crystal; space group; case; theory; remark; highest-frequency Γ mode without LO–TO splitting [cm⁻¹]; experimental value
ordered PtS₀.₆SeTe₀.₄; P3m1; under 2 GPa pressure; r²SCAN+D3(BJ); without LO-TO splitting; 314; -
indium phosphate (InPO₄); I4̄; -; GGA-PBEsol; without LO-TO splitting; 1012; -
CdI2-type hafnium disulfide; -; under 2 GPa pressure; HSE06+D3; without LO-TO splitting; 348; HfS2 (P-3m1) at ambient pressure: highest zone-centre phonon = 336 cm⁻¹ (single crystal, Raman scattering)
ordered Zr₀.₅Ti₀.₅Te₂; P2/m; -; BEEF-vdW; without LO-TO splitting; 232; -
H₄GeNCl₃; R3; under 0.5 GPa pressure; MACE-MPA-0+D3(BJ) (machine-learned potential); without LO-TO splitting; 3271; -
MnGa2Se4; I-4; -1.2% biaxial strain in the (001) plane; r2SCAN meta-GGA; without LO-TO splitting; 251; unstrained MnGa2Se4 (I-4): highest zone-centre phonon = 255.3 cm⁻¹ (single crystal, 295 K, polarised Raman)
WMo3; Immm; -; HSE03; without LO-TO splitting; 278; -
InAl₄NAs₄; Imm2; -; MACE-MPA-0 (machine-learned potential); without LO-TO splitting; 421; -
sphalerite (zinc sulfide); -; +0.8% equibiaxial strain in (110); PET-MAD-S 1.6 (machine-learned potential); without LO-TO splitting; 273; unstrained ZnS (F-43m): highest zone-centre phonon = 277.5 cm⁻¹ (16 K, Raman scattering)
Zn2InN; R-3m; -; SevenNet-l3i5 (machine-learned potential); without LO-TO splitting; 300; -
BaIn2; Imma; +1.5% biaxial strain in the (001) plane, other dimensions held; HSE06 hybrid DFT; without LO-TO splitting; 134; -
ScAgCuIn; F4̄3m; -1% equibiaxial strain in (001); PET-OMat-S (machine-learned potential); without LO-TO splitting; 203; -